Computed values

BEEF-vdW run on TlAgTe2 (I-4m2) finished: lattice constant a = 3.626 Å, lattice constant c = 19.260 Å; vs experimental value: a = 3.92, c = 15.22 Å (298 K)
optB86b-vdW run on L12 ZrRh3 (Pm-3m) finished: lattice constant a = 3.929 Å; vs experimental value: a = 3.92 Å (diffraction)
HSE06+D3 run on Sn2P2Se6 (P21/c) finished: lattice constant a = 6.699 Å, lattice constant b = 7.565 Å, lattice constant c = 11.499 Å, cell angle β = 124.63 degrees; vs experimental value: a = 6.808, b = 7.682, c = 11.667 Å (single crystal, 293 K, single-crystal X-ray diffraction, on the paper's own axes)
rVV10 run on Cs-I finished: lattice constant a = 5.853 Å; vs experimental value: a = 6.14 Å
r2SCAN+rVV10 run on B2 ZrIr finished: lattice constant a = 3.283 Å; vs experimental value: a = 3.318 Å (B2)
r2SCAN+rVV10 run on langasite-type Sr₃Ga₃TaSi₂O₁₄ finished: lattice constant a = 8.266 Å, lattice constant c = 5.066 Å; vs experimental value: a = 8.293, c = 5.077 Å (single crystal, single-crystal X-ray diffraction)
hybrid DFT (HSE06) run on rock-salt TmAs (Fm-3m) finished: lattice constant a = 5.722 Å; vs experimental value: a = 5.711 Å (NaCl type)
HSEsol run on orthorhombic SrPbO3 (Pnma) finished: lattice constant a = 5.930 Å, lattice constant b = 8.244 Å, lattice constant c = 5.799 Å; vs experimental value: a = 5.954 Å (powder, diffraction, on the paper's own axes)